Cs₂Al₂Sb₂S [C2/m]; PET-OMAD-S (machine-learned potential); G_VRH 14.16 GPa; Hill-averaged Young's modulus 34.96 GPa; Hill-averaged Poisson ratio 0.235; speed of sound (longitudinal, polycrystalline) 3.081 km/s; polycrystalline shear wave velocity 1.814 km/s; ΘD (elastic) 186.9 K
IrPdCuGa [F-43m]; PET-OMAD-S (machine-learned potential); G_VRH 58.58 GPa; Hill-averaged Young's modulus 159.9 GPa; elastic modulus C11 226.1 GPa; elastic modulus C12 181.7 GPa; elastic modulus C44 109.6 GPa; Hill-averaged Poisson ratio 0.364
CuGa₅O₈ [F-43m]; MACE-MPA-0 (machine-learned potential); G_VRH 66.57 GPa; Hill-averaged Young's modulus 175.2 GPa; elastic modulus C11 221.6 GPa; elastic modulus C12 127.2 GPa; elastic modulus C44 83.81 GPa; Hill-averaged Poisson ratio 0.316
SrCaNBr [P6₃mc]; DFT (PBEsol); G_VRH 33.15 GPa; Hill-averaged Young's modulus 82.86 GPa; elastic modulus C11 105.5 GPa; elastic modulus C12 36.52 GPa; elastic modulus C13 27.41 GPa
TiIrAg2 [P4/mmm]; PET-OMat-S (machine-learned potential); G_VRH 49.67 GPa; Hill-averaged Young's modulus 134.0 GPa; elastic modulus C11 211.3 GPa; elastic modulus C12 166.8 GPa; elastic modulus C13 104.3 GPa; elastic modulus C33 183.2 GPa
Zn₂HfTiN₄ [P2/m]; N12; G_VRH 76.99 GPa; Hill-averaged Young's modulus 206.9 GPa; highest Gamma-point phonon wavenumber of the calculated cell 679.1 1/cm; Hill-averaged Poisson ratio 0.344; speed of sound (longitudinal, polycrystalline) 6.205 km/s; polycrystalline shear wave velocity 3.027 km/s
HfSiP₂ [Pm]; PET-OMAD-S (machine-learned potential); G_VRH 79.70 GPa; Hill-averaged Young's modulus 196.9 GPa; Hill-averaged Poisson ratio 0.235; speed of sound (longitudinal, polycrystalline) 5.773 km/s; polycrystalline shear wave velocity 3.397 km/s; ΘD (elastic) 443.5 K
Sc5Al3N8 [R-3m]; PET-MAD-S 1.6 (machine-learned potential); G_VRH 165.3 GPa; Hill-averaged Young's modulus 395.1 GPa; elastic modulus C11 450.5 GPa; elastic modulus C12 112.3 GPa; elastic modulus C13 81.23 GPa; elastic modulus C33 492.3 GPa
LiMgP [R-3m]; PET-OMAD-S (machine-learned potential); G_VRH 36.98 GPa; Hill-averaged Young's modulus 87.97 GPa; elastic modulus C11 103.3 GPa; elastic modulus C12 27.94 GPa; elastic modulus C13 18.65 GPa; elastic modulus C33 89.77 GPa
Al₃AsSb₂ [I-4m2]; PET-OMat-S+D3(BJ) (machine-learned potential); G_VRH 31.94 GPa; Hill-averaged Young's modulus 81.41 GPa; elastic modulus C11 109.8 GPa; elastic modulus C12 25.78 GPa; elastic modulus C13 45.47 GPa; elastic modulus C33 88.32 GPa
BeCu2GeTe4 [I-4]; DFT (PBEsol); G_VRH 28.95 GPa; Hill-averaged Young's modulus 74.61 GPa; elastic modulus C11 85.22 GPa; elastic modulus C12 46.90 GPa; elastic modulus C13 45.64 GPa; elastic modulus C33 82.99 GPa
AlBNAs [Amm2]; rev-vdW-DF2; G_VRH 29.96 GPa; Hill-averaged Young's modulus 80.79 GPa; Hill-averaged Poisson ratio 0.348; speed of sound (longitudinal, polycrystalline) 6.353 km/s; polycrystalline shear wave velocity 3.065 km/s
Sb₂Te₃ [Fdd2]; SevenNet-0 (machine-learned potential); G_VRH 4.19 GPa; Hill-averaged Young's modulus 11.54 GPa; Hill-averaged Poisson ratio 0.378; speed of sound (longitudinal, polycrystalline) 1.918 km/s; polycrystalline shear wave velocity 0.849 km/s; ΘD (elastic) 86.55 K [expt.: Sb2Te3 (R-3m): shear modulus 18 GPa (polycrystal, 300 K, resonant ultrasound), Young's modulus 45 GPa (polycrystal, 300 K, resonant ultrasound), longitudinal speed of sound 2900 m/s (bulk reference value), transverse speed of sound 1.75 km/s (polycrystal, 300 K, resonant ultrasound); Sb2Te3 (phase not stated): Debye temperature 160 K (80 K)]
Be₂Mg₂SeTe₃ [P-4m2]; DFT (LDA); G_VRH 19.49 GPa; Hill-averaged Young's modulus 52.05 GPa; elastic modulus C11 88.66 GPa; elastic modulus C12 22.84 GPa; elastic modulus C13 41.92 GPa
ordered PtI₁.₂₅Br₀.₇₅ [P1]; DFT (PBEsol); G_VRH 7.69 GPa; Hill-averaged Young's modulus 18.78 GPa; highest Gamma-point phonon wavenumber of the calculated cell 233.8 1/cm; mixing enthalpy with respect to P21/c PtI₂ and P21/c PtBr₂ 5.548 meV atom⁻¹; Hill-averaged Poisson ratio 0.221; speed of sound (longitudinal, polycrystalline) 1.691 km/s
CaEr₂S₃ [P-3m1]; PET-OMat-S (machine-learned potential); G_VRH 42.38 GPa; Hill-averaged Young's modulus 108.1 GPa; elastic modulus C11 131.5 GPa; elastic modulus C12 48.71 GPa; elastic modulus C13 59.69 GPa; elastic modulus C33 123.9 GPa
Mg₂Hg₄SeS₅ [Cm]; PET-OMat-S (machine-learned potential); G_VRH 16.88 GPa; Hill-averaged Young's modulus 45.49 GPa; highest Gamma-point phonon wavenumber of the calculated cell 325.2 1/cm; mixing enthalpy with respect to Imm2 MgHg₂S₃ and Imm2 MgHg₂Se₃ 7.479 meV atom⁻¹; Hill-averaged Poisson ratio 0.347; speed of sound (longitudinal, polycrystalline) 3.538 km/s
Cs2Te5 [C2/m]; DFT (PBEsol); G_VRH 8.83 GPa; Hill-averaged Young's modulus 22.75 GPa; Hill-averaged Poisson ratio 0.288; speed of sound (longitudinal, polycrystalline) 2.360 km/s; polycrystalline shear wave velocity 1.288 km/s
Rb₂K₂Na₄SeS₃ [I4mm]; SevenNet-0 (machine-learned potential); G_VRH 10.36 GPa; Hill-averaged Young's modulus 26.53 GPa; highest Gamma-point phonon wavenumber of the calculated cell 200.9 1/cm; mixing enthalpy with respect to P4mm RbKNa₂Se₂ and P4mm RbKNa₂S₂ 3.492 meV atom⁻¹; Hill-averaged Poisson ratio 0.281; speed of sound (longitudinal, polycrystalline) 3.694 km/s
SrFePtP₂ [I-4m2]; MACE-MPA-0 (machine-learned potential); G_VRH 28.89 GPa; Hill-averaged Young's modulus 76.07 GPa; elastic modulus C11 159.5 GPa; elastic modulus C12 38.84 GPa; elastic modulus C13 48.74 GPa; elastic modulus C33 71.40 GPa
AuPd2Sn [P4/mmm]; PET-OMat-S (machine-learned potential); G_VRH 29.43 GPa; Hill-averaged Young's modulus 82.27 GPa; elastic modulus C11 162.5 GPa; elastic modulus C12 109.6 GPa; elastic modulus C13 126.8 GPa; elastic modulus C33 157.8 GPa
V₂Pt [Fmmm]; PET-MAD-S 1.6 (machine-learned potential); G_VRH 61.54 GPa; Hill-averaged Young's modulus 169.1 GPa; Hill-averaged Poisson ratio 0.374; speed of sound (longitudinal, polycrystalline) 5.089 km/s; polycrystalline shear wave velocity 2.283 km/s; ΘD (elastic) 318.7 K
BeCdZn₂Se₄ [Cm]; PET-MAD-S 1.6 (machine-learned potential); G_VRH 28.13 GPa; Hill-averaged Young's modulus 72.86 GPa; Hill-averaged Poisson ratio 0.295; speed of sound (longitudinal, polycrystalline) 4.312 km/s; polycrystalline shear wave velocity 2.324 km/s; ΘD (elastic) 273.0 K
InAsSSe₃ [P1]; PET-MAD-S 1.6 (machine-learned potential); G_VRH 10.05 GPa; Hill-averaged Young's modulus 25.32 GPa; Hill-averaged Poisson ratio 0.260; speed of sound (longitudinal, polycrystalline) 2.662 km/s; polycrystalline shear wave velocity 1.517 km/s; ΘD (elastic) 163.3 K
MgTe [R3m]; DFT (PBEsol); G_VRH 11.37 GPa; Hill-averaged Young's modulus 30.90 GPa; elastic modulus C11 53.13 GPa; elastic modulus C12 30.48 GPa; elastic modulus C13 26.03 GPa
SrMnRhAs₂ [F222]; SevenNet-0 (machine-learned potential); G_VRH 19.89 GPa; Hill-averaged Young's modulus 52.76 GPa; Hill-averaged Poisson ratio 0.326; speed of sound (longitudinal, polycrystalline) 3.440 km/s; polycrystalline shear wave velocity 1.747 km/s; ΘD (elastic) 214.2 K
ZrTaAlC [P6₃mc]; PET-OMat-S (machine-learned potential); G_VRH 100.1 GPa; Hill-averaged Young's modulus 244.9 GPa; elastic modulus C11 274.6 GPa; elastic modulus C12 81.07 GPa; elastic modulus C13 86.03 GPa; elastic modulus C33 273.6 GPa
LiAgAl₂Te₄ [I-42m]; DFT (PBEsol); G_VRH 14.62 GPa; Hill-averaged Young's modulus 39.04 GPa; elastic modulus C11 52.38 GPa; elastic modulus C12 36.78 GPa; elastic modulus C13 31.01 GPa; elastic modulus C33 53.43 GPa
Hg₈S₆TeSe [Pm]; PET-MAD-S 1.6 (machine-learned potential); G_VRH 12.99 GPa; Hill-averaged Young's modulus 35.90 GPa; highest Gamma-point phonon wavenumber of the calculated cell 268.1 1/cm; mixing enthalpy with respect to Pmn21 Hg₄S₃Se and Pmn21 Hg₄S₃Te 1.455 meV atom⁻¹; Hill-averaged Poisson ratio 0.382; speed of sound (longitudinal, polycrystalline) 3.008 km/s
Y₂InSi [Amm2]; PET-OMAD-S (machine-learned potential); G_VRH 42.72 GPa; Hill-averaged Young's modulus 106.8 GPa; Hill-averaged Poisson ratio 0.251; speed of sound (longitudinal, polycrystalline) 4.826 km/s; polycrystalline shear wave velocity 2.785 km/s; ΘD (elastic) 318.4 K
RbMgAgTe2 [I-4m2]; DFT (PBEsol); G_VRH 10.86 GPa; Hill-averaged Young's modulus 28.22 GPa; elastic modulus C11 53.53 GPa; elastic modulus C12 9.17 GPa; elastic modulus C13 12.82 GPa
Rb2SeCl6 [Fm-3m]; DFT (PBEsol); G_VRH 7.72 GPa; Hill-averaged Young's modulus 19.54 GPa; elastic modulus C11 21.78 GPa; elastic modulus C12 9.87 GPa; elastic modulus C44 9.19 GPa